orthorhombic germanium monosulfide, nanosheet, layer count 3 by rVV10 (remark: doubtful: the k-mesh, or the interpolation on it, may be too coarse) => cleavage energy 0.5 J/m²
Zr₅Al₂C₃ (C2/m), carbon-site nitrogen (site 1 of 2), 1 in every 9 substituted by r²SCAN => substitution energy -1.9 eV
BaSn₃ (P6₃/mmc) by MACE-MPA-0 (machine-learned potential) => volume 32 Å³ per atom; vs experiment: volume = 30.93 Å³/atom (120 K, diffraction)
α-rhodium sesquioxide(0001), 14.0 Å thick by PBE => ionization energy 5.0 eV
B₆P₅N, nanosheet by PBEsol => calculated band gap 1.2 eV
delta-tungsten mononitride (P6̄m2), tungsten-site molybdenum, dopant: Mo, 25% by PBEsol => density of states within about 0.4 eV of the Fermi level 0.502 states/eV per atom
Na3LiS4 (P-6m2), (11-20) surface, 4.3 Å film by HSE06@PBE => calculated band gap 2.8 eV
Al3As2Bi (I-4m2), (100) surface, 6.2 Å film by LAK => work function 4.7 eV
TlAg₃Se₂ (C2/m) by MACE-MPA-0 (machine-learned potential) => elastic Debye temperature 122.8 K
InAlN₂ (P3m1) by WC => calculated widest gap near the Fermi level 0.438 eV, calculated gap between filled and empty levels 0.438 eV; vs experiment: Al0.5In0.5N (alloy, wurtzite, P63mc): optical gap = 2.56 eV (film, sputtered on sapphire, degenerate n-type 10^20-10^21 cm-3, Burstein-Moss shifted)
2H-tungsten diselenide, with +4.5% equibiaxial strain applied parallel to (0001) by HSEsol => calculated widest gap near the Fermi level 1.127 eV, calculated gap between filled and empty levels 1.127 eV; vs experiment: WSe2 (P63/mmc): band gap = 1.2 eV (n-type)
Rb3AgAu2C6N6 (P-1) by PET-OMat-S (machine-learned potential) => shear modulus (Hill average) 3.34 GPa, Young's modulus (Hill average) 9.04 GPa, highest zone-centre vibration of the computed cell 2182 cm⁻¹, energy of mixing from RbAuC2N2 and RbAgC2N2 in the R-3 structure -1.085 meV/atom
Pt₃Au₂Cu (C2/m) by PBE => volume 16 Å³ per atom
Ta₃MoWC₅ (Imm2) by PET-MAD-S 1.6 (machine-learned potential) => volume 11 Å³ per atom
ferroelectric LN(112̄0), 10.4 Å thick by PBE => electron affinity 3.5 eV; vs experiment: LiNbO3 (R3c): electron affinity = 1.5 eV
Mo3CrN4 (P-6m2), neutral Cr-on-Mo antisite (site 2 of 2), 32-atom cell by PBE (remark: doubtful) => net spin moment of the cell 0.218 μB, largest spin moment on one atom 0.218 μB
ScIn₂Al₃N₆(101̄0) (P31m), 9.8 Å thick by PBEsol => electron affinity 3.8 eV
Sn₃GeSe₈ (P3̄m1), nanosheet, 1 layer thick by LDA => cleavage energy 0.2 J/m²
tetragonal β-bismuth(III) oxide(001), 11.1 Å thick by optB88-vdW => ionization energy 6.9 eV
Y2TaNbO8 (C2) by r²SCAN => mean distance from Nb to its 4 nearest neighbours 1.890 Å, mean distance from Ta to its 4 nearest neighbours 1.898 Å
InScZnO₄ (R3m), neutral vacant oxygen site (next to 1 Sc and 3 Zn), supercell size: 28 atoms by LDA => calculated widest gap near the Fermi level 1.118 eV, calculated gap between filled and empty levels 1.118 eV
wurtzite silver(I) bromide(112̄0), 8.7 Å thick by PBEsol => ionization energy 6.1 eV; vs experiment: AgBr (Fm-3m): ionisation energy = 6 eV (p-type)
TiMoS₂Se₂ (P6̄m2), sulfur-site nitrogen, 1 in every 8 substituted by PBE+D3(BJ) => lattice constant a 3.281 Å, lattice constant c 11.94 Å, mean distance from the doped site to its 3 nearest neighbours 1.961 Å, change in volume per atom -1.639 %
TiNb2MoSi8 (C222), In substituting for Si (next to 1 Mo, 3 Nb, 9 Si and 1 Ti), 1 in 16 by r²SCAN => substitution energy 1.5 eV
GeSi₅ (Cm), germanium-site antimony (site 1 of 2), dopant: Sb, 25% by PBEsol => calculated widest gap near the Fermi level 0.212 eV, calculated gap between filled and empty levels 0.000 eV
lithium arsenide(112̄0) (P6/mmm), 11.3 Å thick by HSE06@PBE => ionization energy 4.4 eV
SnGeSeTe (R3m) by LDA => elastic constant C33 55.47 GPa, elastic constant C44 39.64 GPa, Poisson's ratio (Hill average) 0.226, longitudinal speed of sound in a polycrystal 3.693 km/s, transverse speed of sound in a polycrystal 2.198 km/s, elastic Debye temperature 244.6 K
BaAlSi(112̄0) (P6̄m2), 10.7 Å thick by PBEsol => density of states within about 0.2 eV of the Fermi level 0.634 states/eV per atom
Li₂CS₂O (Cc) by PBE (remark: doubtful) => hole mass (harmonic mean over directions) 2.705 m_e
low cristobalite (silicon dioxide), (001) face, 7.1 Å thick by MACE-MPA-0 (machine-learned potential) => surface energy 1.9 J/m²; vs experiment: SiO2 (amorphous): mean surface energy = 0.259 J/m² (296 K, heat of solution)
1T-titanium(IV) sulfide, with +1% equibiaxial strain applied parallel to (0001) by LDA => calculated gap between filled and empty levels 0.000 eV
Si₃C₂Ge(100) (I4̄m2), 6.6 Å thick by PBE => mean distance to the nearest neighbour 1.945 Å, distance between the film's outermost nuclei 5.722 Å, shortest distance between two atoms 1.826 Å